C16H12Cl2CoN8 (P-1): theory against experiment

Volume: expt.: 11.70 Å³/atom (295 K, diffraction) | calculated: r2SCAN+rVV10 11 Å³/atom